Calculated properties

* alpha-PbO2-type SnO2 (Pbcn), (110) surface, 11.0 Å film: HSE calculated smallest direct gap 2.903 eV; vs expt.: SnO2 (Pbcn): band gap 3.74 eV (film, optical transmission)
* InGa3PAs3 (P1), (010) surface, 4.0 Å film: HSE calculated smallest direct gap 2.519 eV
* Cu2HgGeS2Se2 (Fmm2), (110) surface, 11.2 Å film: HSE12 calculated smallest direct gap 0.417 eV
* Ga2InN2As(11-20) surface (P3m1), 7.1 Å film: optB88-vdW calculated smallest direct gap 0.583 eV
* ordered Cd0.6Zn0.4S0.6Te0.4(010) surface (Cm), 8.3 Å film: HSE calculated smallest direct gap 2.641 eV
* K2TeBr4I2 (C2/m), (001) surface, 19.3 Å film: vdW-DF-cx calculated smallest direct gap 2.027 eV
* CaSe2O5 (calcium diselenite) (C2/c), (001)-oriented surface, 5.4 Å film: HISS calculated smallest direct gap 5.924 eV
* brookite titanium dioxide(010) surface, 9.2 Å film: SCAN calculated smallest direct gap 2.995 eV; vs expt.: bulk TiO2 (brookite, Pbca): band gap 3.2 eV (direct)
* ZnCaPH(11-20) surface (P63mc), 6.0 Å film: HSE calculated smallest direct gap 2.161 eV
* Pb2CdS3 (Cmcm), (001) surface, 8.7 Å film: HSE calculated smallest direct gap 1.842 eV
* La2SnO5 (Pbam): HSE calculated smallest direct gap 3.885 eV
* ordered GeSe0.5Te0.5(010) surface (Cm), 4.0 Å film: HSE calculated smallest direct gap 1.595 eV
* ordered Sn0.5Ge0.5Te (Pmc21), ultrathin sheet, 3 layers: HSE calculated smallest direct gap 0.684 eV
* α-rubidium telluride(001) surface, 10.9 Å film: BEEF-vdW calculated smallest direct gap 1.266 eV
* K2RbH2F(110) surface (I4/mmm), 11.2 Å film: HSE calculated smallest direct gap 3.760 eV
* CaTiO3 (calcium titanate) (R-3), (10-11)-oriented surface, 8.7 Å film: r²SCAN calculated smallest direct gap 4.131 eV; vs expt.: bulk CaTiO3 (orthorhombic perovskite, Pnma): smallest direct gap 3.5 eV (Gamma-Gamma, approximate)